Sn2Pb2Se2TeS in P4/mmm (m/n superlattice, m = 1, n = 1) was studied in SCAN, where its calculated band gap equals 0.00 eV.

Within revPBE, Al2SbBi in P-4m2 is found to have a calculated band gap of 0.66 eV.

A nanosheet of Ge2Sb2S5 (two stacked monolayers, same orientation, sulfur above deeper-lying sulfur) was studied in GLLB-SC, where its calculated band gap equals 0.94 eV.

As measured, BaCd2As2 (P-3m1) has a band gap of 0.73 eV (powder, photoluminescence). CaAl2Si2-type BaCd2As2 was studied in DFT-LDA (remark: doubtful: the gap is so narrow that the bands may be crossed or inverted), where its calculated band gap equals 0.10 eV.

A sheet of HfSe2 (two layers, parallel, Se over Se) was studied in DFT (r2SCAN), where its calculated band gap equals 0.74 eV.

Measurements on LiGaS2 (Pna21) find a band gap of 4.15 eV. LiGaS2 (lithium thiogallate) in P-3m1 was studied in revTPSS, where its calculated band gap equals 1.55 eV.

When CsSnBrI2 (phase not stated) is measured, the optical gap is 1.37 eV (Tauc plot). CsSnBrI2 perovskite in P4/mmm was studied in hybrid DFT (HSE06), where its calculated band gap equals 0.68 eV.

A nanosheet of SnSb2Te4 (2L, θ = 180°, Te atop Te) was studied in DFT-LDA, where its calculated band gap equals 0.51 eV.

Zr2GeSiO8 in Pm was studied in GW (G0W0 from PBEsol), where its calculated band gap equals 4.28 eV.

Within DFT (PBE), AlBNP in P3m1 is found to have a calculated band gap of 1.29 eV.

In the lab, MgTe (F-43m) shows a band gap of 3.6 eV. rock salt magnesium telluride was studied in GW (G0W0 from PBE), where its calculated band gap equals 1.18 eV.

Within r2SCAN+rVV10, NbWSe2Te2 in P3m1 is found to have a calculated band gap of 0.00 eV.

Within HSE06@PBE, La2Br3Cl3 in P-6 (m/n superlattice, m = 1, n = 1) is found to have a calculated band gap of 5.92 eV.

Al3PAs2 in I-4m2 was studied in HSE06@PBE, where its calculated band gap equals 2.15 eV.

Measurements on WSeS (P3m1) find an optical gap of 1.9 eV (film, 1 layer, 0 K, photoluminescence). WSeS (tungsten sulfoselenide) in P-3m1 (m/n superlattice, m = 2, n = 2) was studied in PBE+D3(BJ), where its calculated band gap equals 0.72 eV.

Within DFT (PBE), Co2Ni2Si3Ge in Pm is found to have a calculated band gap of 0.00 eV.

Pd2Fe2CoPtNi2 in Pmmm (2 + 2 superlattice) was studied in revPBE, where its calculated band gap equals 0.00 eV.

CdHgZnSe3 in P3m1 was studied in PBE0, where its calculated band gap equals 1.61 eV.

A nanosheet of InGaSeTe (bilayer, 180° twist, Se above a hollow site) was studied in r2SCAN+rVV10, where its calculated band gap equals 1.35 eV.

Within hybrid DFT (HSE06), WMoSe2Te2 in P3m1 is found to have a calculated band gap of 1.05 eV.

Within optB88-vdW, PdCuSnBi in P3m1 is found to have a calculated band gap of 0.00 eV.

A nanosheet of PbSe (lead selenide) (bilayer, 180° twist, Pb above a hollow site) was studied in hybrid DFT (HSE06), where its calculated band gap equals 0.67 eV.

Measurements on CsBr (Pm-3m) find a band gap of 7.3 eV. Within GW (G0W0 from PBE), rock salt cesium bromide in Fm-3m is found to have a calculated band gap of 6.89 eV.

LaYSc2O6 in P-3m1 (1 + 1 superlattice) was studied in hybrid DFT (HSE06), where its calculated band gap equals 4.90 eV.

A nanosheet of WS2 (tungsten disulfide) was studied in LDA (VWN), where its calculated band gap equals 1.87 eV.

TaWCN in P3m1 (m/n superlattice, m = 3, n = 3) was studied in SCAN, where its calculated band gap equals 0.00 eV.

Within DFT-LDA, LaThZn4 in Pmmm (m/n superlattice, m = 1, n = 1) is found to have a calculated band gap of 0.00 eV.

rock salt barium telluride in Fm-3m was studied in r2SCANh, where its calculated band gap equals 2.34 eV.

A nanosheet of SnS2 (tin disulfide) (2L, θ = 180°, S atop S) was studied in HSE06+D3(BJ), where its calculated band gap equals 2.31 eV.

Ba2AgAuBi2 in P-6m2 (m/n superlattice, m = 1, n = 1) was studied in optB88-vdW, where its calculated band gap equals 0.00 eV.

Within DFT (r2SCAN), AgCuNiSn in Pm (m/n superlattice, m = 2, n = 2) is found to have a calculated band gap of 0.00 eV.

Ga2NP in R3m was studied in hybrid DFT (HSE06), where its calculated band gap equals 0.00 eV.